Simulation summary

Formula	Space group	System	Theory	Volume [A^3/atom]	experimental value
rhombohedral CaC6	-	-	r2SCAN+rVV10	10.3	-
SrI2	Fd-3m	-	r2SCAN+rVV10	47.1	SrI2 (Pbca): volume = 41.45 Å³/atom (diffraction)
AlPtTi	P6_3/mmc	no spin	r2SCAN	15.2	-
BaO	R3m	-	r2SCAN	20.6	-
Li5Pt3	R-3m	-	r2SCAN	13.3	-
AgI4Br5	C2	-	r2SCAN+rVV10	33.8	-
AuCuI4	P2/c	-	HSE06	40.7	-
V2OsN	P63/mmc	-	r2SCAN	11.2	-
ordered Ga0.5Al0.5P	P6_3mc	-	r2SCANh	20.4	-
PbReO4Cl	Pmn21	-	PBE	19.9	volume = 17.10 Å³/atom (173 K, diffraction)
In2ZnLi2S5	P-1	-	r2SCAN	18.2	-
ordered In1.5Al0.5Te3	Cm	-	r2SCAN	41.2	-
Sc3SnC	Pm-3m	-	r2SCAN	18.5	-
CoAgCsF5	C2/c	-	r2SCAN	16.7	-
AgCu3S5	R3m	-	r2SCAN+rVV10	17.9	-
Zr2Mn2N	P-3m1	-	r2SCAN+rVV10	16.1	-